DFT results

We ran DFT (PBE) on ordered PdPtGe0.5Si1.5 [Pm, No. 6] (lattice fixed to that of Pd2Ni2GeSi3) and found that its mean distance to the nearest neighbour is 2.417 Å and its mean distance from the Pt site to its 10 nearest neighbours is 2.617 Å. We ran HSE06 hybrid DFT on ordered Sc0.5Al0.5N [P3m1, No. 156] and found that its theoretical smallest direct gap is 4.493 eV. When Ti3Fe5 [Im-3m] is calculated with DFT (PBEsol), the lattice constant a is 5.754 Å, the density is 7.370 g/cm³ and the mean distance to the nearest neighbour is 2.492 Å. When AlGaIn4P6 [P3m1, No. 156] is calculated with HSE06@PBE, the theoretical band gap is 1.44 eV. We ran DFT (PBEsol) on InGaPAs [P3m1] (+0.5% biaxial strain in the (11-20) plane) and found that its lattice constant a is 4.080 Å, its lattice constant c is 6.737 Å, its density is 4.986 g/cm³, its mean distance to the nearest neighbour is 2.436 Å, its shortest distance from As to its first shell of neighbours is 2.484 Å and its longest distance from As to its first shell of neighbours is 2.644 Å. We ran DFT (PBEsol) on TiMo [Pm-3m, No. 221] (lattice fixed to that of NbTi) and found that its elastic constant C44 is 6.23 GPa, its Poisson's ratio (Hill average) is 0.455 and its longitudinal speed of sound in a polycrystal is 4.502 km/s. We ran rigid-ion Morse (force field) on zircon-type ZrSiO4 (uniaxial strain ∥ [001]: -0.75%) and found that its energy relative to the unstrained cell is 0.782 meV/atom and its uniaxial stress, positive in tension is -3.080 GPa. When Pb7S4Se3 [R-3m, No. 166] (uniaxial strain ∥ [0001]: +2.25%) is calculated with DFT (PBE), the volume is 28.5 Å³ per atom. We ran GLLB-SC on InAl2Sb3 [P3m1] (+1% uniaxial strain along [0001]) and found that its theoretical smallest direct gap is 1.367 eV. When a 2D sheet of NbSSe is calculated with rSCAN (remark: doubtful), the work function is 5.82 eV. When AlGaInP3 [P3m1, No. 156] is calculated with GFN1-xTB (tight binding) (remark: without LO-TO splitting), the highest zone-center phonon is 379 cm⁻¹. We ran PBE+rVV10L on PbZrBa2O6 [Fm-3m, No. 225] (biaxially strained by -1% in the (001) plane) (remark: doubtful) and found that its hole mass (harmonic mean over directions) is 1.227 m_e. When SnTi2Ba3O9 [Cmmm, No. 65] is calculated with DFT (PBE), the theoretical band gap is 2.20 eV. When Sn2CO6 [C2] is calculated with DFT-LDA, the electron effective mass is 0.35 electron masses. When MoTiN2 [P-6, No. 174] (uniaxial strain ∥ [11-20]: +2%) is calculated with PET-OMat-S (machine-learned potential), the energy relative to the unstrained cell is 4.012 meV/atom and the uniaxial stress, positive in tension is 6.111 GPa. As measured, InS (Pnnm) has a formation enthalpy of -0.7157 eV/atom (298.15 K). When InS [P-6m2, No. 187] is calculated with PBE+D3(BJ), the formation energy is -0.60 eV per atom. When ZrNb3N4 [C2/m, No. 12] is calculated with DFT (PBEsol), the theoretical band gap is 0.00 eV. When Ga4AgPt [P4/mmm, No. 123] is calculated with DFT (PBE), the density of states within about 0.2 eV of the Fermi level is 0.377 states/eV per atom. We ran HSE06 hybrid DFT on As2Os2O7 [Fd-3m, No. 227] and found that its theoretical band gap is 0.26 eV. When Ti2PbSrO6 [P4/mmm, No. 123] is calculated with DFT (PBEsol) (remark: doubtful), the electron effective mass is 0.61 electron masses. We ran r2SCAN meta-GGA on AgMg14Sb [P-6m2, No. 187] (uniaxial strain ∥ [0001]: +2%) and found that its mean transverse strain is -0.328 %. When AlLuO3 [P63/mmc, No. 194] is calculated with r2SCAN meta-GGA, the hole mass (harmonic mean over directions) is 1.203 m_e. When TiGeO4 [Cmmm] is calculated with MACE-MPA-0 (machine-learned potential), the volume is 10.2 Å³ per atom. We ran r2SCAN meta-GGA on CrMoC2Te2 [P2/m, No. 10] (remark: doubtful: it includes the strain energy of another functional's geometry) and found that its formation energy is 0.78 eV per atom. We ran DFT (PBE) on Ni4Co2FeMn [Pmm2, No. 25] (uniaxial strain ∥ [100]: +1%) and found that its lattice constant a is 3.610 Å, its lattice constant b is 4.980 Å, its lattice constant c is 5.009 Å, its density is 8.545 g/cm³, its mean distance to the nearest neighbour is 2.479 Å and its shortest distance from Co to its first shell of neighbours is 2.461 Å. Measurements on ZnS (F-43m) find a band gap of 3.6 eV (sphalerite). When cubic ZnS is calculated with PBE+D3(BJ), the theoretical band gap is 2.16 eV. We ran DFT (PBEsol) on InPb3 [Fm-3m] and found that its density of states within about 0.2 eV of the Fermi level is 0.606 states/eV per atom. When TaSiCSn [P3m1] is calculated with DFT (PBEsol), the density of states within about 0.4 eV of the Fermi level is 0.708 states/eV per atom. When ordered SrHf0.5Ti0.5O3 [I4/m, No. 87] (uniaxial strain ∥ [110]: -1%) is calculated with DFT (PBE), the energy relative to the unstrained cell is 1.128 meV/atom and the uniaxial stress, positive in tension is -2.593 GPa. We ran LDA (VWN) on AlCu [P4/mmm, No. 123] and found that its density of states within about 0.2 eV of the Fermi level is 0.291 states/eV per atom. When CrLaGe3 (P63/mmc) is measured, the volume is 19.20 Å³/atom (295 K, diffraction). When CrLaGe3 [P63/mmc, No. 194] (treated as non-magnetic) is calculated with DFT (PBE), the volume is 19.0 Å³ per atom. We ran PBE+U on SnMn3PbO9 [Cc, No. 9] and found that its theoretical gap between filled and empty bands at the mesh's k-points, which can be wider than the band gap (0 if under 0.1 eV) is 0.00 eV.